Simulation summary

Calculations on La2OSe2 (Ibam, No. 72) with LDA (remark: without LO-TO splitting) yield a highest zone-center phonon frequency of 460 cm⁻¹.
Calculations on ordered Si0.4375Ge0.5625 (P3m1, No. 156) with HISS+SOC yield a theoretical band gap of 0.9 eV.
With PBEsol, we obtain for PbMoF6 (R-3, No. 148) a density of 4.565 g/cm³ and a mean distance to the nearest neighbour of 2.016 Å.
With HSE06, we obtain for Ca3PBr3 (Pm-3m) a volume of 29 Å³ per atom.
Calculations on Ta3NbMo3Pt (Pmmm) with r2SCAN yield a density of 13.96 g/cm³, a mean distance to the nearest neighbour of 2.749 Å, a lattice constant a of 3.258 Å, a lattice constant b of 4.541 Å, a lattice constant c of 8.996 Å and a mean distance from Nb to its 8 nearest neighbours of 2.812 Å.
With r2SCAN, we obtain for Al4N3As (Pmm2, No. 25) (remark: without LO-TO splitting) a highest zone-center phonon frequency of 682 cm⁻¹.
Calculations on ThNF (R-3m) with HSE06 yield a lattice constant a of 3.997 Å, a lattice constant c of 20.31 Å, a density of 9.400 g/cm³, a mean distance to the nearest neighbour of 2.434 Å, a shortest distance from F to its first shell of neighbours of 2.610 Å and a longest distance from F to its first shell of neighbours of 2.912 Å. Measurements on it find a = 4.009, c = 20.229 Å.
Calculations on Pd2AgGa2 (P-3m1, No. 164) with LDA (VWN) yield a density of states within about 0.2 eV of the Fermi level of 0.361 states/eV per atom.
With PET-OMat-S (machine-learned potential), we obtain for delafossite CuAlO2 (R-3m, No. 166) (+0.5% (10-10) biaxial strain) an energy relative to the unstrained cell of 0.717 meV/atom and a mean in-plane stress, positive in tension of 2.199 GPa.
Calculations on GeH3Cl (Cmc2_1, No. 36) (at 4.5 GPa) with HSE06+D3 yield a lattice constant a of 6.463 Å, a lattice constant b of 5.101 Å, a lattice constant c of 7.706 Å, a density of 2.905 g/cm³, a mean distance to the nearest neighbour of 1.645 Å and a shortest distance from H to its first shell of neighbours of 1.503 Å.
Calculations on MoNb2W3 (P4/mmm) with HISS (remark: without LO-TO splitting) yield a highest zone-center phonon frequency of 285 cm⁻¹.
With PBEsol, we obtain for La2ZnHfO6 (R-3) (on the lattice of La2ZnPtO6) (remark: without LO-TO splitting) a highest zone-center phonon frequency of 750 cm⁻¹.
Calculations on ordered TaTiGe0.5Si0.5 (P4mm, No. 99) with SOGGA yield a lowest optical phonon at the zone centre (negative if imaginary) of 85.72 cm⁻¹.
Calculations on NbAu (Pmma) with r2SCAN yield a formation energy of -0.1 eV per atom.
Calculations on zinc-blende AlAs (F-43m) with PBEsol yield a static dielectric constant of 12. As measured, it has a static permittivity of 10.06 (300 K, derived from the measured refractive index).
Calculations on KNa3SiCN4 (Cm, No. 8) with PBEsol+D3(BJ) (remark: doubtful: it includes the strain energy of another functional's geometry) yield an energy of mixing from K4SiCN4 and Na4SiCN4 in the C2/m structure of 21.83 meV/atom.
Calculations on Ga2SSe2 (Imm2, No. 44) with PBEsol yield a mean electron effective mass of 0.15 electron masses.
Calculations on Sr4AgAs (P2/m, No. 10) with HSE06+D3(BJ) yield a volume of 40 Å³ per atom.
Calculations on CuPt-ordered InAlP2 (R3m) (+2% uniaxial strain along [0001]) with r2SCAN yield an energy relative to the unstrained cell of 3.857 meV/atom and a uniaxial stress, positive in tension of 2.721 GPa.
Calculations on Ag2SiS3 (Cc, No. 9) ([010] axis strained uniaxially by -1%) with HISS yield a theoretical smallest direct gap of 3.143 eV, an energy relative to the unstrained cell of 0.411 meV/atom and a uniaxial stress, positive in tension of -0.613 GPa.
Calculations on AgGeP (R3m) with PBEsol yield a formation energy of 0.0 eV per atom.
With PBEsol, we obtain for Ti2PtSi2 (P4/mbm, No. 127) (remark: doubtful) a resistivity from phonons at 300 K (in the basal plane) of 88.21 μΩ cm, a resistivity from phonons at 300 K (along c) of 128.4 μΩ cm, an electron-phonon coupling constant λ of 0.396 and an electrons' mean free path at 300 K of 3.092 nm.
Calculations on Ta2Se (P4/nmm, No. 129) with LDA yield a volume of 18 Å³ per atom. Measurements on it find a volume of 18.67 Å³/atom (diffraction).
Calculations on Ag3Sn (I4/mmm, No. 139) with r2SCAN yield a density of states within about 0.2 eV of the Fermi level of 0.277 states/eV per atom, a mean Fermi velocity of 9.584 10⁵ m/s, a Drude plasma energy (mean over directions) of 7.054 eV, a Drude plasma energy (in the basal plane) of 7.243 eV, a Drude plasma energy (along c) of 6.661 eV and a resistivity times mean free path, ρλ (mean over directions) of 11.17 10⁻¹⁶ Ω m².
Calculations on CaCl2 (R-3m, No. 166) with r²SCAN+D3(BJ) yield a lowest optical phonon at the zone centre (negative if imaginary) of 172.1 cm⁻¹, a mean lattice thermal conductivity at 300 K of 3.262 W/(m K) and a mean lattice thermal conductivity at 300 K with a single isotope of each element of 3.295 W/(m K). In the lab, CaCl2 (Pnnm) shows a thermal conductivity of 0.04 W/(cm K).
With HSE12, we obtain for CsOsF6 (R-3m, No. 166) a largest spin moment on one atom of 1.749 μB.
With PBEsol, we obtain for ZrRu2Sn (Fm-3m, No. 225) a Poisson's ratio (Hill average) of 0.280, a longitudinal speed of sound in a polycrystal of 5.873 km/s, a transverse speed of sound in a polycrystal of 3.248 km/s and an elastic Debye temperature of 424.4 K.
With SCAN, we obtain for BeZnS2 (P-4m2, No. 115) (at 6 GPa) a theoretical smallest direct gap of 3.527 eV.
Calculations on TaIr2Ni (P4/mmm, No. 123) with r2SCAN yield a lowest optical phonon at the zone centre (negative if imaginary) of 116.6 cm⁻¹.
Calculations on Pb2CdI6 (P-31m) (-2.25% biaxial strain in the (0001) plane) with rVV10 yield a lowest optical phonon at the zone centre (negative if imaginary) of 18.93 cm⁻¹.
With HSE06+D3, we obtain for Mg2Al2Te4Se (P-3m1, No. 164) ([1-100] axis strained uniaxially by +1%) a shortest distance from Se to its first shell of neighbours of 2.825 Å and a longest distance from Se to its first shell of neighbours of 2.855 Å.
Calculations on CrMo2Co6Zn3 (Cmmm, No. 65) with PBEsol yield an elastic Debye temperature of 495.3 K.